DFT results

When β-SnB4O7 is calculated with DD-RSH-CAM with spin-orbit coupling, the computed lowest direct band-to-band transition energy minus band gap in DD-RSH-CAM is 0.66 eV. We ran r2SCAN+U with independent particles and HSE06's gap, at long wavelengths on NiMg3O4 [Pm-3m] (gap: HSE06, wavelength: 589, thickness: 500) and found that its static refractive index in the independent-particle approximation is 1.82 and its independent-particle birefringence Δn in the long-wavelength limit is 0.000. We ran r2SCAN on Mo3BaTe3 [P6_3/m] and found that its magnetization M is 0.00 μB per atom. When Ga2TeSe4 [I4/m] is calculated with HSEsol, the computed band gap Eg is 2.19 eV. When the (110) face of Al4Fe3Mn2 [C2/m] is calculated with r2SCAN, the surface energy σ is 1.76 J/m². When Cd3Se2S [Cc] is calculated with an optimally tuned hybrid with spin-orbit coupling, the computed band gap Eg is 2.06 eV. We ran r2SCAN on the (101) face of Ir3La2Ge5 [Ibam] and found that its work function Φ is 3.98 eV. When Ga2SrO4 [P2_1] is calculated with r2SCAN, the incompressibility is 73 GPa. We ran r2SCAN on the (013) face of WLu2O6 [P2/c] (remark: may be polar) and found that its surface energy σ is 1.25 J/m². When the (001) surface of Ni4Pb3Sn [Pmmn] (no spin) is calculated with r2SCAN, the work function Φ is 4.13 eV. When Sb2AsSe2 [C2/m] is calculated with r2SCAN, the electronic contribution to the dielectric constant from r2SCAN is 18.61. When the (112) face of Au3RhZr2 [P4mm] is calculated with r2SCAN, the surface energy σ is 1.67 J/m². When MgP4 [P2_1/c] is calculated with r2SCAN+rVV10, the shear modulus is 42 GPa and the Young's modulus (Y) is 105 GPa. When Bi2SrO6 [P-31m] (gap: HSE06, wavelength: 589, thickness: 500) is calculated with r2SCAN with spin-orbit coupling, by independent particles and with the shift to HSE06's gap, the polarization-dependent absorption edge shift including spin-orbit effects is 0.01 eV, the absorption coefficient at 589 nm with SOC is 0 per μm, the maximum theoretical photovoltaic efficiency of a 500 nm thick absorber layer including spin-orbit coupling is 3.7 %, the high-frequency dielectric constant in the independent-particle approximation with spin-orbit coupling is 4.07 and the Abbe number including spin–orbit coupling is 14.9. When InBeLa3S7 [P6_3] is calculated with HSE06, the computed band gap Eg is 2.58 eV. We ran r2SCAN on the (0001) face of Fe3Ti2Si [P6_3/mmc] and found that its COOH adsorption energy (r2SCAN) is -2.72 eV, its HCOO adsorption energy (r2SCAN) is -3.60 eV and its COOH adsorption energy minus HCOO adsorption energy with the r2SCAN meta-GGA functional is 0.882 eV. We ran r2SCAN on the (010) surface of Fe2Co3Si [Cmmm] and found that its surface energy σ is 2.24 J/m². We ran r2SCAN on Rb2GeTeO6 [R3] and found that its self-trapped hole (STH) level above Ev is 2.90 eV and its hole self-trapping energy is 1.174 eV. We ran r2SCAN on InPd4Mn2Sb [R-3m] and found that its shear modulus is 29 GPa and its Young's modulus (Y) is 82 GPa. When Ga2O3 [Pbcn] is calculated with HSE06, the V/N is 9.4 Å^3/atom. In the lab, Ga2O3 (C2/m) shows a volume of 10.44 Å³/atom (273 K, diffraction). When Ir6Ac4O19 [I23] is calculated with r2SCAN, the computed smallest direct gap is 0.20 eV. When Ga2BaSe2S2 [Cccm] is calculated with r2SCAN+rVV10, the V/N is 27.1 Å^3/atom. When ZnHf3O [Cmcm] is calculated with r2SCAN, the particle elongation (Gibbs–Wulff construction) is 1.03, the ECS flatness is 1.16, the Wulff area ratio A_{hkl}/A_total for the dominant form is 25 %, the mean specific surface energy of the Wulff polyhedron is 1.833 J/m², the formation energy ΔEf for a 5 nm crystallite is -0.994 eV/atom and the degree of sphericity of the equilibrium crystal habit is 0.95. We ran r2SCAN, harmonic on Ti3VC4 [Cmmm] and found that its min ω_opt(Γ) (r2SCAN, < 0 if imaginary) is 197 cm^-1, its r2SCAN maximum zone-center phonon frequency without the nonanalytic correction is 766 cm^-1, its softest cell-doubling zone-boundary phonon in r2SCAN (imaginary frequencies given as negative) is 121 cm^-1, its phonon ω_min (r2SCAN, negative if imaginary, else 0) is 0 cm^-1, its highest phonon frequency calculated with r2SCAN is 766 cm^-1 and its mean vibrational frequency from the r²SCAN functional is 443 cm^-1. When Pt3Co3Ti2 [Pmmm] is calculated with r2SCAN, the formation energy E_f of the most favorable swap defect between two different elements is 0.13 eV. When KAgSe [P4/nmm] is calculated with HSE06, the computed smallest direct gap is 1.43 eV and the computed band gap with SOC is 1.34 eV. We ran r2SCAN on the (10-11) face of Ir3FeEr2 [P6_3/mmc] and found that its work function Φ is 3.29 eV. We ran optB86b-vdW on In2MgGeN4 [Pmn2_1] and found that its heat of formation is -0.36 eV/atom. We ran r2SCAN on the (10-11) surface of ScFe6Ge6 [P6/mmm] and found that its surface energy σ is 1.46 J/m². When MgCa2BaSi2O8 [P-3] is calculated with r2SCAN+U, scaled to measurement, the Mn²⁺ emission energy (r2SCAN+U) is 1.87 eV. We ran r2SCAN, for its lowest face on ZrMoN [P4/nmm] and found that its surface formation energy per unit area is 1.48 J/m² and its work function is 2.80 eV. When AlGeTe3 [R-3] (carriers: holes) is calculated with HSE06 (remark: or more), the maximum effective mass of holes over all directions with the HSE06 hybrid functional is 50 m0.